- RuCo2PdNi4 (Pmmm): MACE-MPA-0 (machine-learned potential) bulk modulus 203 GPa
- MgPb2SnS4 (C2/m, No. 12): DFT (LDA) (remark: doubtful: the gap is so narrow that the bands may be inverted) hole mass (harmonic mean over directions) 0.220 m_e
- Hf2W2C3 (C2/m, No. 12): DFT-r2SCAN density of states within about 0.2 eV of the Fermi level 0.380 states/eV per atom
- BaCaMg4As4 (Cmmm): CAM-B3LYP theoretical smallest direct gap 3.701 eV, median energy of the optical transitions 6.671 eV
- Fe2AgIn3 (P4/mmm, No. 123): DFT-PBEsol (remark: without LO-TO splitting) top optical phonon 209 cm-1
- Ti2Ag3 (I4/mmm): SCAN+rVV10 theoretical band gap 0.00 eV
- SrFeRhAs2 (F222, No. 22), F222 ordering: DFT-PBEsol (remark: doubtful: it relaxed to a cell whose proportions differ from the given one's by over 8%) volume 18.4 Å³/atom
- MgTeMoO6 (P21212, No. 18), (001)-plane biaxial strain: +1%: r2SCAN+rVV10 volume 13.0 Å³/atom; vs experiment: unstrained MgTeMoO6 (P21212): volume = 13.12 Å³/atom (296 K, diffraction)
- C20H28F2O4 (P21/c): rVV10 (remark: without LO-TO splitting) top optical phonon 3127 cm-1
- Mn2CP2O2 (C2/m, No. 12): r2SCAN+rVV10 (remark: doubtful: it includes the strain energy of another functional's geometry) energy of formation -0.61 eV/atom
- OsSe2Br12 (C2/m): optB88-vdW (remark: doubtful: it includes the strain energy of another functional's geometry) energy of formation -0.43 eV/atom
- Ir4Au5Ni (P4/mmm): DFT-r2SCAN density of states within about 0.2 eV of the Fermi level 1.024 states/eV per atom, spin polarisation near the Fermi level -35.49 %, largest spin moment on one atom 0.892 μB
- In2Hf3N4 (P-3m1, No. 164): BEEF-vdW (remark: doubtful: it includes the strain energy of another functional's geometry) energy of formation -0.45 eV/atom
- Ni4Cu5In3 (P3m1): HSE03 theoretical band gap 0.00 eV
- ordered In0.75Ga0.25P (Amm2, No. 38), +2.25% biaxial strain parallel to (001), zero out-of-plane strain: DFT-r2SCAN (remark: without LO-TO splitting) top optical phonon 327 cm-1
- Ca2GeS4 (P21/m, No. 11): MACE-MPA-0 (machine-learned potential) (remark: without LO-TO splitting) top optical phonon 400 cm-1
- lanthanum disilicate (La2Si2O7) (C2/m, No. 12), with the lattice vectors of Gd2Si2O7: LDA+U theoretical band gap 4.63 eV
- Sn3CuNi2 (R-3c): SevenNet-l3i5 (machine-learned potential) bulk modulus 98 GPa
- Ga4Si2TeSe (I-4, No. 82), at 1 gigapascals: PET-MAD-S 1.6 (machine-learned potential) volume 24.0 Å³/atom
- Sr2SnPbO6 (C2/m, No. 12): r2SCAN-L mean electron mass 0.42 m_e
- Ba3Sc2HfO9 (P-3m1, No. 164), (0001)-plane biaxial strain: +0.5%: rSCAN density of states within about 0.4 eV of the Fermi level 0.803 states/eV per atom
- KRbU2O6 (Fm-3m): sX-LDA (remark: doubtful: the result may have an error that comes from the set-up or the analysis) onset of strong absorption (10 per μm) 6.254 eV, reflectance at 589 nm 11.09 %, refractive index at 589 nm 1.998, extinction coefficient at 589 nm 0.000, refractive index at 193 nm 2.820, extinction coefficient at 193 nm 0.395
- graphite (carbon) (P63/mmc, No. 194): r2SCAN+rVV10 lattice constant a 2.455 Å, lattice constant c 6.674 Å, density 2.290 g/cm³, mean distance to the nearest neighbour 1.418 Å, shortest distance from C to its first shell of neighbours 1.418 Å, longest distance from C to its first shell of neighbours 1.418 Å; vs experiment: a = 2.46, c = 6.7 Å (hexagonal), density = 3.52 g/cm³ (hexagonal diamond (lonsdaleite, 2H), theoretical density from lattice constants)
- TaRuFeAl (F-43m, No. 216): DFT-PBEsol Poisson's ratio (Hill average) 0.265, longitudinal speed of sound in a polycrystal 6.200 km/s, transverse speed of sound in a polycrystal 3.505 km/s, elastic Debye temperature 487.4 K